Task: estimate the HSE06@PBE result for HfSrN<sub>2</sub> (P4/nmm) (pressurized to 20 GPa).
Answer: calculated lowest direct band-gap energy E<sub>dir</sub> 2.551 eV

Q: What does PBEsol give for a sheet of TaS2 (-2.4% biaxial strain in its plane)?
A: The lowest zone-center optical phonon frequency (negative if imaginary) is 235.8 cm^-1.

Task: estimate the r2SCAN result for Ga2TeS (R-3m) (-0.5% biaxial strain in the (10-10) plane).
Answer: near-Fermi-level density of states (DOS, window half-width ≈ 0.2 eV) 0.419 states/eV per atom, Fermi-surface average of v<sub>F</sub> 8.430 10⁵ m/s, E<sub>strained</sub> − E<sub>unstrained</sub> 0.374 meV/atom and mean biaxial stress (tension positive) -0.475 GPa

Task: estimate the PBEsol result for MgZnSSe (P3m1) (remark: without LO-TO splitting).
Answer: maximum zone-center phonon frequency (no LO-TO splitting) 350 cm^-1

Q: What does RPBE give for WSb (P6<sub>3</sub>/mmc) (cell parameters taken from CrSb) (remark: doubtful)?
A: The Fermi-surface average of v<sub>F</sub> is 3.164 10⁵ m/s.

Task: estimate the MACE-MPA-0 (machine-learned potential) result for AgBaAs (P6<sub>3</sub>/mmc) ((10-10) plane strained biaxially by +3%).
Answer: E<sub>strained</sub> − E<sub>unstrained</sub> 12.25 meV/atom and mean biaxial stress (tension positive) 2.186 GPa

Task: estimate the PET-OMat-S (machine-learned potential) result for GaInNSb (P3m1).
Answer: volume per atom 21.2 A^3/atom

Q: What does WC give for TiNb<sub>5</sub>N<sub>6</sub> (P-3m1)?
A: The near-Fermi-level density of states (DOS, window half-width ≈ 0.4 eV) is 0.468 states/eV per atom.

In the lab, ZrO2 (Fm-3m) shows a density of 6.09 g/cm³ (cubic, theoretical (fully dense)).
Task: estimate the PBE result for cubic ZrO2 (Fm-3m).
Answer: theoretical density 6.104 g/cm3

Q: What does PBEsol give for TaP (P-6m2)?
A: The Debye characteristic temperature from elastic data is 454.1 K.

Task: estimate the LDA result for RuTiSr<sub>2</sub>O<sub>6</sub> (P4/mmm).
Answer: near-Fermi-level density of states (DOS, window half-width ≈ 0.2 eV) 0.381 states/eV per atom

Experimentally, HgI2 (P42/nmc) has a volume of 39.46 Å³/atom (diffraction).
Q: What does PBE+D3(BJ) give for alpha-mercury diiodide (P4<sub>2</sub>/nmc)?
A: The volume per atom is 40.0 A^3/atom.

Task: estimate the PBE+U result for Mn<sub>2</sub>Sb<sub>2</sub>Ga<sub>2</sub>O<sub>9</sub> (Pbam).
Answer: magnetic moment 0.00 Bohr magnetons per atom

Task: estimate the PBE+D3(BJ) result for ordered Hf<sub>0.5</sub>Ti<sub>0.5</sub>S<sub>0.5</sub>Se<sub>1.5</sub> (P3m1).
Answer: near-Fermi-level density of states (DOS, window half-width ≈ 0.2 eV) 0.158 states/eV per atom

Q: What does PBE+U give for Sc2BiFeO6 (Cm) (remark: doubtful)?
A: The electron band mass is 4.40 mₑ.

Q: What does PET-OMat-S (machine-learned potential) give for TaWCN (P3m1)?
A: The G<sub>VRH</sub> is 200.3 GPa, the VRH-averaged elastic modulus E is 502.9 GPa, the C<sub>11</sub> is 553.4 GPa, the C<sub>12</sub> is 215.5 GPa, the C<sub>13</sub> is 214.5 GPa and the C<sub>33</sub> is 703.1 GPa.

Task: estimate the TPSS result for L12 NbRu3 (Pm-3m).
Answer: E<sub>form</sub> -0.10 eV per atom

Task: estimate the GFN1-xTB (tight binding) result for 2H-WSSe ([0001], [11-20] shear strain component = +5.4%).
Answer: E<sub>strained</sub> − E<sub>unstrained</sub> 2.197 meV/atom and shearing stress (τ) 0.641 GPa

Experimentally, Ti (Im-3m) has a density of 4.32 g/cm³ (β, high-temperature phase, measurement temperature unclear) and a = 3.307 Å (beta, bcc (W type), above 900 C).
Q: What does PBE give for β-titanium?
A: The theoretical density is 4.630 g/cm3, the avg. NN distance r<sub>NN</sub> is 2.815 Å, the length of lattice vector a is 3.250 Å and the mean bond length between the Ti site and its 8 nearest neighbours is 2.815 Å.

Q: What does PBE+D3(BJ) give for ordered BiSbSe<sub>0.5</sub>Te<sub>2.5</sub> (R3m) (-2.25% biaxial strain parallel to (0001), zero out-of-plane strain)?
A: The avg. NN distance r<sub>NN</sub> is 3.010 Å, the minimum first-shell distance around Se is 2.977 Å and the longest Se bond length in the first coordination shell is 3.041 Å.

Task: estimate the PBEsol result for AgGaOS (P3m1) (at 2.5 GPa) (remark: doubtful).
Answer: Fermi-surface average of v<sub>F</sub> 2.731 10⁵ m/s

Task: estimate the HSE06 result for ordered K<sub>0.5</sub>Rb<sub>0.5</sub>AlGeO<sub>4</sub> (P3) ((0001) plane strained biaxially by +1%).
Answer: calculated bandgap energy 5.31 eV

Q: What does GFN1-xTB (tight binding) give for SnSi<sub>5</sub>C<sub>6</sub> (P3m1) ([0001] axis strained uniaxially by +4.5%)?
A: The volume per atom is 12.0 A^3/atom.

Task: estimate the LDA result for TaBiBa<sub>2</sub>O<sub>6</sub> (I4/m).
Answer: E<sub>form</sub> -2.90 eV per atom